Computed values

CdHgPCl (Pmm2), +1.2% biaxial strain in the (010) plane by DFT-PBE (remark: without LO-TO splitting) => ω_max(Γ) 362 cm⁻¹
lithia (Fm-3m, cubic), at 12 GPa by DFT-r2SCAN => lattice parameter a 4.420 Å, density 2.299 g/cm3, mean nearest-neighbour (NN) spacing 1.914 Å, shortest center-to-vertex distance in the Li coordination polyhedron 1.914 Å, maximum first-shell Li–neighbour separation r_max 1.914 Å, ΔV/V -9.695 %; vs experiment: Li2O (Fm-3m) at ambient pressure: density 2.013 g/cm³ (given as specific gravity); Li2O (anti-fluorite, Fm-3m) at ambient pressure: a = 4.611 Å (298 K)
ilmenite-type LiNbO3 (R-3) by DFT-PBEsol (remark: without LO-TO splitting) => ω_max(Γ) 774 cm⁻¹; vs experiment: highest zone-centre phonon 738 cm⁻¹ (powder, Raman scattering)
F8PTa (Cmmm, orthorhombic) by PET-MAD-S 1.6+D3(BJ) (machine-learned potential) => formation enthalpy -2.73 eV atom⁻¹